DFT results

Sc3Ga2Al2N7 [R-3m]
functional: DFT-r2SCAN
remark: without LO-TO splitting
highest Γ-point phonon frequency: 754 cm-1

BiAlO3 [R-3, No. 148], with the lattice vectors of BiGaO3
functional: HSE06+D3(BJ)
remark: without LO-TO splitting
highest Γ-point phonon frequency: 726 cm-1

Fe5Sn [Cmmm, No. 65], with the lattice vectors of Fe5Ge
functional: PET-OMat-S (machine-learned potential)
remark: without LO-TO splitting
highest Γ-point phonon frequency: 366 cm-1

Pb3SnO6 [R-3, No. 148], +2% strain applied along the [11-20] axis
functional: DFT-r2SCAN
remark: without LO-TO splitting
highest Γ-point phonon frequency: 658 cm-1

SnGe2SiO8 [C2/m]
functional: PET-OMAD-S (machine-learned potential)
remark: without LO-TO splitting
highest Γ-point phonon frequency: 812 cm-1

TaNi4Al5 [P4/mmm, No. 123]
functional: DFT-PBEsol
remark: without LO-TO splitting
highest Γ-point phonon frequency: 364 cm-1

TiMoN [P4/nmm, No. 129]
functional: DFT-PBEsol
remark: without LO-TO splitting
highest Γ-point phonon frequency: 634 cm-1

TeOF2 [Pca21, No. 29]
functional: PET-OMAD-S+D3(BJ) (machine-learned potential)
remark: without LO-TO splitting
highest Γ-point phonon frequency: 677 cm-1

hexagonal tungsten disilicide, +0.8% strain applied along the [11-20] axis
functional: PET-MAD-S 1.6 (machine-learned potential)
remark: without LO-TO splitting
highest Γ-point phonon frequency: 431 cm-1
experiment: WSi2 (I4/mmm): highest zone-centre phonon 450 cm⁻¹ (film, Raman scattering)

CsRbH2S2 [Pm]
functional: DFT-r2SCAN
remark: doubtful: the differences between the cells may be largely numerical noise or rounding; without LO-TO splitting
highest Γ-point phonon frequency: 2661 cm-1

CaLiSb [I4/mmm, No. 139]
functional: DFT-PBEsol
remark: without LO-TO splitting
highest Γ-point phonon frequency: 310 cm-1

F [R-3m], at 2 GPa
functional: vdW-DF-cx
remark: without LO-TO splitting
highest Γ-point phonon frequency: 955 cm-1